Computed values

At the DFT (PBE) level, ordered Ti0.5Hf0.5WSi2 (No. 25) shows a near-Fermi-level density of states (DOS, window half-width ≈ 0.2 eV) of 0.394 states/eV per atom. At the PBE+U level, Sr2Co2O5 (No. 9) shows a highest spin moment of any atom of 2.920 Bohr magnetons. When SrCoO2.5 (Ima2) is measured, the ordered moment is 3.12 μB (for Co, give or take 0.13, the larger of two, on the octahedral site, at 10 K, by neutron diffraction, on a powder). At the DFT (PBE) level, TiVO3 (R3c) (-1.6% biaxial strain in the (11-20) plane) shows a magnetization M of 0.32 μ_B/atom. At the PBE+D3(BJ) level, PdBr2 (C2/c) (+1.2% shear strain between [001] and [010]) shows a calculated minimum direct band gap of 0.966 eV. According to TPSS, Pd3Fe (Pm-3m) (on the lattice of Ni3Fe) has a near-Fermi-level density of states (DOS, window half-width ≈ 0.2 eV) of 0.861 states/eV per atom, a mean carrier speed at the Fermi energy of 3.308 10⁵ m/s, an electron spin polarization in an energy window around E_F of -50.36 % and a highest spin moment of any atom of 2.837 Bohr magnetons. Experimentally, unstrained Pd3Fe (ordered, Pm-3m) has an ordered moment of 3.1 μB (for Fe). At the MACE-MPA-0 (machine-learned potential) level, CV2 (No. 164) shows a formation energy per atom of -0.47 eV/atom. Experiment gives CV2 (phase not stated) a formation enthalpy of -147.5 kJ/mol (298 K). At the DFT (r2SCAN) level, LiLaGeP2 (Pmmm) (remark: doubtful: it includes the strain energy of another functional's geometry) shows a formation energy per atom of -0.79 eV/atom. According to DFT (PBEsol), YHfFe2Co2 (No. 44) has a near-Fermi-level density of states (DOS, window half-width ≈ 0.2 eV) of 0.932 states/eV per atom, an electron spin polarization in an energy window around E_F of -38.02 % and a highest spin moment of any atom of 2.008 Bohr magnetons.